Volume: calculated and measured

La4Cu6MnS10 (P-1)
- experiment: 19.36 Å³/atom (diffraction)
- calculated, PBE: 19.51 Å³/atom
- calculated, PBEsol: 18.5 Å³/atom
- calculated, LDA: 17.96 Å³/atom
- calculated, PBE0: 19.48 Å³/atom
- calculated, HSE06: 19.49 Å³/atom

KCrF3 (I4/mcm)
- experiment: 14.69 Å³/atom (diffraction)
- calculated, r2SCAN: 14.59 Å³/atom
- calculated, PBEsol: 14 Å³/atom
- calculated, r2SCAN+rVV10: 14.33 Å³/atom
- calculated, vdW-DF-C09: 13.85 Å³/atom
- calculated, PBE: 15.4 Å³/atom

ZnPtF6 (R-3)
- experiment: 12.37 Å³/atom (diffraction)
- calculated, PBE: 13.33 Å³/atom
- calculated, PBEsol: 12.33 Å³/atom
- calculated, r2SCAN: 12.29 Å³/atom
- calculated, PBE0: 13.03 Å³/atom
- calculated, PET-OMat-S+D3(BJ) (machine-learned potential): 12.62 Å³/atom

CsCuUS3 (Cmcm)
- experiment: 26.11 Å³/atom (153 K, diffraction)
- calculated, r2SCAN+rVV10: 26.07 Å³/atom

ErFeO3 (Pnma)
- experiment: 11.15 Å³/atom (diffraction)
- calculated, r2SCAN: 10.98 Å³/atom
- calculated, PBEsol: 10.75 Å³/atom
- calculated, LDA: 9.6 Å³/atom
- calculated, PBE0: 11.01 Å³/atom
- calculated, HSE06: 11.01 Å³/atom

La11Mn3C18 (R-3)
- experiment: 16.83 Å³/atom (295 K, diffraction)
- calculated, r2SCAN: 16.7 Å³/atom

C4H12F10N2Th2 (P21/c)
- experiment: 9.34 Å³/atom (150 K, diffraction)
- calculated, r2SCAN+rVV10: 9.16 Å³/atom

C12H12Cl4N2O2U (P-1)
- experiment: 12.92 Å³/atom (298 K, diffraction)
- calculated, r2SCAN+rVV10: 12.31 Å³/atom

ZnH4C4O4 (C2)
- experiment: 10.35 Å³/atom (293 K, diffraction)
- calculated, MACE-MPA-0 (machine-learned potential): 11.43 Å³/atom
- calculated, PBE: 11.41 Å³/atom
- calculated, PBEsol: 10.73 Å³/atom
- calculated, r2SCAN: 10.5 Å³/atom

C31H19N3 (Cc)
- experiment: 10.31 Å³/atom (102 K, diffraction)
- calculated, rVV10: 9.947 Å³/atom

C2P4O4S4F4 (P2/c)
- experiment: 18.42 Å³/atom (178 K, diffraction)
- calculated, r2SCAN+rVV10: 17.78 Å³/atom

K3Mo10O30 (C2/m)
- experiment: 14.08 Å³/atom (diffraction)
- calculated, PBE: 15.06 Å³/atom
- calculated, HSE06: 14.54 Å³/atom
- calculated, PBEsol: 14.25 Å³/atom
- calculated, LDA: 13.33 Å³/atom
- calculated, PBE0: 14.53 Å³/atom